Calculated properties

* SiHF3 (Cmc2_1), at 4.5 gigapascals: r2SCAN+D3(BJ) computed smallest direct gap 9.076 eV
* GaBaSi (P-6m2): HSE12 density of states within about 0.4 eV of the Fermi level 0.335 states/eV per atom, highest zone-centre vibration of the computed cell 361.4 cm⁻¹
* davemaoite (CaSiO3) (Pm-3m): AFQMC volume 9.1 Å³/atom; vs measured: CaSiO3 (P-1): volume 12.18 Å³/atom (diffraction)
* NaCsGe2F6 (Pm): LDA computed band gap 3.42 eV
* SnPb3C2Ge2 (Pmm2), +1.6% biaxial strain in the (001) plane, other dimensions held: PBEsol (remark: without LO-TO splitting) top optical phonon 451 cm-1
* AlCu2Pt (P4/mmm), in the NiCu2Al lattice: vdW-DF3-opt1 density of states within about 0.2 eV of the Fermi level 0.371 states/eV per atom, mean Fermi velocity 6.570 10⁵ m/s
* Cu2Sb-type MnAlGe (P4/nmm), -2% uniaxial strain along [001]: PBEsol volume 14.2 Å³/atom; vs measured: unstrained MnAlGe (P4/nmm): volume 15.15 Å³/atom (diffraction)
* HfTa2W3C6 (P4/mmm), on the lattice of HfTa2Nb3C6: r2SCAN+D3(BJ)-ATM density of states within about 0.4 eV of the Fermi level 0.397 states/eV per atom
* AlCaSr2 (P4mm): r2SCAN lowest optical phonon at the zone centre (negative if imaginary) 57.52 cm⁻¹
* Na2CdS2 (P3m1): PBEsol lowest optical phonon at the zone centre (negative if imaginary) 86.03 cm⁻¹
* Ni2SiO4 (Fd-3m), +3% biaxial strain in (111), no Poisson relaxation: LDA+U net moment 0.57 μB/atom
* TlMoOCl4 (C2): r2SCAN+rVV10 largest spin moment on one atom 0.467 μB
* B20 NiSi (P213): MVS (remark: doubtful: the average over energy may be far from the value at the Fermi level itself, and can even change the other way) density of states within about 0.2 eV of the Fermi level 0.311 states/eV per atom
* PbMgP2 (I-42d): GLLB-SC mean electron mass 0.12 m_e
* SiGe (P-3m1): PET-OMat-S (machine-learned potential) volume 22.0 Å³/atom
* Mg2Ca2AsSe2Cl (Imm2): r2SCAN energy of formation -1.69 eV/atom